{"formula": "YZr4N4", "sg": "C2/m, No. 12", "xc": "anisotropic Eliashberg theory in PBEsol", "superconducting temperature by anisotropic Eliashberg theory [K]": 3.5}
{"formula": "MoCoB2", "sg": "Pnma, No. 62", "xc": "anisotropic Eliashberg theory in PBEsol", "superconducting temperature by anisotropic Eliashberg theory [K]": 4.2}
{"formula": "La4P2Br3", "sg": "P-3m1", "xc": "anisotropic Eliashberg theory in PBEsol", "superconducting temperature by anisotropic Eliashberg theory [K]": 0.4}
{"formula": "Ti2GeC MAX phase", "sg": "P63/mmc", "xc": "anisotropic Eliashberg theory in PBEsol", "superconducting temperature by anisotropic Eliashberg theory [K]": 0.3, "experiment": "superconducting temperature 9.8 K (electrical resistance)"}
{"formula": "La4Cu", "sg": "I4/m, No. 87", "xc": "anisotropic Eliashberg theory in PBEsol", "superconducting temperature by anisotropic Eliashberg theory [K]": 7.0}
{"formula": "anti-CdI2-type Ti2O", "sg": "P-3m1, No. 164", "xc": "anisotropic Eliashberg theory in PBEsol", "superconducting temperature by anisotropic Eliashberg theory [K]": 0.0}
{"formula": "YPt7Ge2", "sg": "I4/mmm, No. 139", "xc": "anisotropic Eliashberg theory in PBEsol", "superconducting temperature by anisotropic Eliashberg theory [K]": 0.0}
{"formula": "Zr2CN", "sg": "R-3m, No. 166", "xc": "anisotropic Eliashberg theory in PBEsol", "superconducting temperature by anisotropic Eliashberg theory [K]": 1.5}
{"formula": "Sc2Ni2In", "sg": "P4/mbm", "xc": "anisotropic Eliashberg theory in PBEsol", "superconducting temperature by anisotropic Eliashberg theory [K]": 0.0}
{"formula": "InSb2Te4", "sg": "R-3m, No. 166", "xc": "anisotropic Eliashberg theory in PBEsol", "superconducting temperature by anisotropic Eliashberg theory [K]": 5.0}
{"formula": "NbRh7", "sg": "Fm-3m, No. 225", "xc": "anisotropic Eliashberg theory in PBEsol", "superconducting temperature by anisotropic Eliashberg theory [K]": 0.5}
{"formula": "Zr4TaC4", "sg": "I4/m", "xc": "anisotropic Eliashberg theory in PBEsol", "superconducting temperature by anisotropic Eliashberg theory [K]": 3.9}
{"formula": "Zr3ZnS", "sg": "Cmcm", "xc": "anisotropic Eliashberg theory in PBEsol", "superconducting temperature by anisotropic Eliashberg theory [K]": 2.9}
{"formula": "Ta2Se", "sg": "P4/nmm", "xc": "anisotropic Eliashberg theory in PBEsol", "superconducting temperature by anisotropic Eliashberg theory [K]": 6.8, "experiment": "superconducting temperature 3.8 K (by susceptibility, resistivity and heat capacity, on a polycrystal)"}
{"formula": "Hf2GaC", "sg": "P63/mmc, No. 194", "xc": "anisotropic Eliashberg theory in PBEsol", "superconducting temperature by anisotropic Eliashberg theory [K]": 0.0}
{"formula": "Zr3Co3Ga", "sg": "Cmcm, No. 63", "xc": "anisotropic Eliashberg theory in PBEsol", "superconducting temperature by anisotropic Eliashberg theory [K]": 1.1}
{"formula": "LaMgCu", "sg": "P-62m", "xc": "anisotropic Eliashberg theory in PBEsol", "superconducting temperature by anisotropic Eliashberg theory [K]": 3.2}
{"formula": "rock salt ZrAs", "xc": "anisotropic Eliashberg theory in PBEsol", "superconducting temperature by anisotropic Eliashberg theory [K]": 5.7}
{"formula": "In3Se4", "sg": "R-3m, No. 166", "xc": "anisotropic Eliashberg theory in PBEsol", "superconducting temperature by anisotropic Eliashberg theory [K]": 0.4}
{"formula": "Ti3AlC4", "sg": "Pm-3m, No. 221", "xc": "anisotropic Eliashberg theory in PBEsol", "superconducting temperature by anisotropic Eliashberg theory [K]": 0.7}
{"formula": "Y2RhSi", "sg": "Amm2, No. 38", "xc": "anisotropic Eliashberg theory in PBEsol", "superconducting temperature by anisotropic Eliashberg theory [K]": 1.0}
{"formula": "ZrMoP", "sg": "P4/nmm, No. 129", "xc": "anisotropic Eliashberg theory in PBEsol", "superconducting temperature by anisotropic Eliashberg theory [K]": 2.8}